## Cd2BeTe3 in Cmc21
DFT-PBEsol results
formation energy from the elements: -0.36 eV atom⁻¹

## Ti2Te(101) surface in I4/mmm, thickness t = 13.0 Å
HISS results
remark: doubtful: it includes the strain energy of another functional's geometry
E_surf: 1.51 J/m²

## Zn2CuPd9 in P4/mmm, Zn-site Al (Al_Zn), 1 out of 8
DFT-HSE06 results
density of states N(E) averaged over approximately EF ± 0.4 eV: 0.629 states/eV per atom

## NiTi3(001) surface in Cmcm, thickness t = 4.1 Å
vdW-DF2 results
density of states N(E) averaged over approximately EF ± 0.2 eV: 1.535 states/eV per atom

## Ta2TiSe4(110) surface in C2/m, thickness t = 13.1 Å
HISS results
remark: doubtful: it includes the strain energy of another functional's geometry
E_surf: 0.80 J/m²

## In3AuYb3Ge2 in P-62m
DFT-r2SCAN results
a-axis length: 7.343 Å
lattice parameter c: 4.395 Å
density: 9.756 g/cm^3
average nearest-neighbor distance: 2.898 Å
smallest interatomic separation: 2.806 Å
experiment: a = 7.315, c = 4.421 Å (single crystal, single-crystal X-ray diffraction)

## InCu8(100) surface in I4/mmm, thickness t = 15.5 Å
DFT-HSE06 results
vacuum work function: 4.20 eV

## Ge2Te2S(100) surface in Cmc21, thickness t = 3.8 Å
DFT-PBEsol results
density of states N(E) averaged over approximately EF ± 0.2 eV: 0.429 states/eV per atom

## In2Au4Sb in P21/m, neutral In-site vacancy (V_In) (6-fold site), 28-atom cell, μi = μi(pure element)
PET-MAD-S 1.6 (machine-learned potential) results
energy of formation: 0.92 eV

## TiFeSi in Pnma
DFT (LDA) results
density of states N(E) averaged over approximately EF ± 0.4 eV: 0.595 states/eV per atom

## Ga3PAsSb in P-4m2, neutral interstitial P (P_i), 24-atom cell, μi = μi(pure element)
r2SCAN+D3(BJ) results
remark: doubtful: it includes the strain energy of another functional's geometry
energy of formation: 2.56 eV

## rutile tin(IV) oxide in P42/mnm, Sn-site Te (Te_Sn), 1 out of 8
PET-MAD-S 1.6+D3(BJ) (machine-learned potential) results
substitution energy E_sub: 3.76 eV